First-principles data

stannite-type copper zinc tin selenide was studied in r²SCAN, harmonic (remark: without LO-TO splitting), where its ω_max(Γ) equals 228 1/cm. As measured, Cu2ZnSnSe4 (I-4) has a highest zone-centre phonon of 236 cm⁻¹ (powder, Raman).
Within revTPSS, KV4O10 [Cmcm] is found to have a magnetic moment per atom of 0.07 Bohr magnetons per atom.